{"formula": "VCl3 (vanadium trichloride)", "sg": "R-3", "xc": "BLYP", "remark": "it relaxed far from the starting structure", "average volume per atom [Å³ per atom]": 46.8, "experiment": "volume 22.62 Å³/atom (diffraction)"}
{"formula": "rock-salt samarium(II) telluride", "case": "4f electrons treated as valence", "xc": "PBE+U", "longitudinal sound speed [km/s]": 3.14, "transverse speed of sound [km/s]": 1.86, "θD [K]": 181, "experiment": "Debye temperature 151 K (NaCl type, 298 K, diffraction, X-ray Debye-Waller factors)"}
{"formula": "alpha-nickel monosulfide", "xc": "PBE0", "calculated direct band gap [eV]": 3.26}
{"formula": "Li (metallic lithium)", "sg": "Im-3m", "xc": "r2SCANh", "average volume per atom [Å³ per atom]": 21.0, "experiment": "volume 21.63 Å³/atom (293 K, diffraction)"}
{"formula": "CoS2 (cobalt disulphide)", "sg": "Pa-3", "xc": "vdW-DF3-opt2", "total magnetic moment per atom [μ_B/atom]": 0.32, "experiment": "saturation moment per atom 0.28 μB (pyrite)"}
{"formula": "monoclinic CuF2", "sg": "P21/c", "xc": "PBE", "average volume per atom [Å³ per atom]": 12.4, "experiment": "volume 11.57 Å³/atom (diffraction)"}
{"formula": "defect chalcopyrite cadmium indium telluride", "sg": "I-4", "xc": "r2SCAN+rVV10, corrected for spin-orbit coupling", "calculated E_gap [eV]": 1.07, "experiment": "band gap 1.15 eV (293 K, indirect, unpolarized, optical absorption)"}
{"formula": "Ti4Ni2O", "sg": "Fd-3m", "xc": "optB86b-vdW", "C33 [GPa]": 270, "C44 [GPa]": 67.8, "C66 [GPa]": 67.8}
{"formula": "NbSbO4", "sg": "Pna21", "xc": "PBEsol", "clamped-ion dielectric permittivity ε(∞)": 6.37}
{"formula": "ottemannite ditin trisulfide", "xc": "LDA", "E_f [eV atom⁻¹]": -0.46, "experiment": "formation enthalpy -63 kcal/mol (298 K)"}
{"formula": "ThSi2", "sg": "P6/mmm", "xc": "PET-OMATPES (a learned potential that was trained on r2SCAN), at its own relaxed structure and not DFT's", "E_f [eV atom⁻¹]": -0.62, "experiment": "formation enthalpy -174.1 kJ/mol (hexagonal, 298 K)"}
{"formula": "δ-TiH2", "sg": "Fm-3m", "xc": "OFR2", "E_f [eV atom⁻¹]": -0.55, "experiment": "formation enthalpy -130.3 kJ/mol (reaction calorimetry with H2 gas at 323 K)"}